Computed values

1. Ba2TiSnO6 (space group P4/mmm): DFT-PBEsol computed band gap 1.79 eV
2. MoS2, sheet, +1% uniaxial strain along a shortest lattice vector: GFN1-xTB (tight binding) computed band gap 1.18 eV
3. GeSi₂N₄ (space group P2₁/m): HSE06@PBE computed band gap 4.97 eV
4. ordered Ta₁.₅Nb₁.₅Si₂ (space group Amm2), +1.6% biaxial strain in the (001) plane: DFT (r2SCAN) computed band gap 0.00 eV
5. AlB4N5 (space group R3m): DFT (r2SCAN) computed band gap 3.25 eV
6. Ti2SiO6 (space group C2), -3% uniaxial strain along [001]: GW (G0W0 from PBE) computed band gap 6.30 eV
7. TlCu4Se3 (space group P4/mmm): PW91 computed band gap 0.00 eV
8. Rb2LuAgI6 (space group Fm-3m), on the lattice of K2LuAgI6: PBE0@PBE computed band gap 3.95 eV
9. In3GaSe4, sheet, +1% biaxial strain in its plane: HSE06@PBE computed band gap 2.25 eV
10. CrTi2VC4 (space group C2/m), +0.8% biaxial strain in the (100) plane: DFT-PBEsol computed band gap 0.00 eV
11. MgCu2-type ScAl₂: DFT (LDA) computed band gap 0.00 eV; vs experimental value: band gap 0 eV (C15 (Cu2Mg type), a metal, no gap)
12. RuIrCu₂Al₅ intermetallic (space group Pmm2): DFT (r2SCAN) computed band gap 0.00 eV
13. Cd₂MgZnS₂Se₂ (space group Fmm2), -2.4% uniaxial strain along [010]: PBE0@PBE computed band gap 2.89 eV
14. In3Sb2As (space group P3m1), +0.75% shear strain between [0001] and [11-20]: DFT-PBE computed band gap 0.00 eV
15. Hf3TiO8 (space group P2/m), at 1.5 GPa: WC computed band gap 2.37 eV
16. Sc6SSe4Te4, sheet: PBEsol0 computed band gap 1.82 eV
17. barium tin zirconium oxide (BaSnZr₂O₆) (space group Pmm2): DFT (r2SCAN) computed band gap 3.22 eV
18. tetragonal barium titanium oxide (space group P4mm), +2% uniaxial strain along [100], other dimensions held: DFT-PBEsol computed band gap 1.82 eV; vs experimental value: unstrained BaTiO3 (P4mm): band gap 3.1 eV (bulk)
19. BaSrZr2O6 (space group Fm-3m): DFT (r2SCAN) computed band gap 3.80 eV
20. CuH₄NiO₄ (space group P-1): hybrid DFT (HSE06) computed band gap 3.60 eV
21. yttrium scandium aluminum nitride (YScAlN₃) (space group P2/c): hybrid DFT (HSE06) computed band gap 1.40 eV
22. rock-salt NaCl: DFT (r2SCAN) computed band gap 6.03 eV; vs experimental value: band gap 8.5 eV (rock-salt, approximate)
23. lanthanum yttrium aluminum oxide (La₂YAlO₆) (space group Pm): HSE03 computed band gap 4.36 eV
24. ordered Ge₀.₅Si₀.₅O₂ (space group P2₁): DFT (LDA) computed band gap 3.87 eV
25. MgI₂ (magnesium diiodide), two-dimensional crystal, -0.8% uniaxial strain in its plane, at right angles to a shortest lattice vector: HSE06@PBE computed band gap 4.54 eV
26. MgB₂Br₈ (space group P-3m1), at 2 GPa: HSE06@PBE computed band gap 2.64 eV
27. ordered Cd₀.₅Zn₀.₅Te (space group R3m), +2.4% shear strain between [1-100] and [0001]: HSE06@PBE computed band gap 1.51 eV
28. rutile germanium oxide (space group P4₂/mnm), -2% biaxial strain in the (001) plane: revTPSS computed band gap 2.10 eV; vs experimental value: unstrained GeO2 (rutile, P42/mnm): band gap 4.68 eV (10 K, optical absorption)
29. SnTe (tin monotelluride), two-dimensional crystal: DFT (LDA) computed band gap 0.48 eV
30. indium gallium aluminum phosphide (InGaAlP₃) (space group Cm), -0.5% uniaxial strain along [010]: PBE0@PBE computed band gap 2.83 eV
31. thiospinel Sc₂MnS₄, +1.6% uniaxial strain along [001]: hybrid DFT (HSE06) computed band gap 1.86 eV
32. hexagonal boron nitride, +3.38% shear strain between [11-20] and [1-100]: hybrid DFT (HSE06) computed band gap 4.74 eV; vs experimental value: unstrained BN (h-BN, P63/mmc): band gap 6.1 eV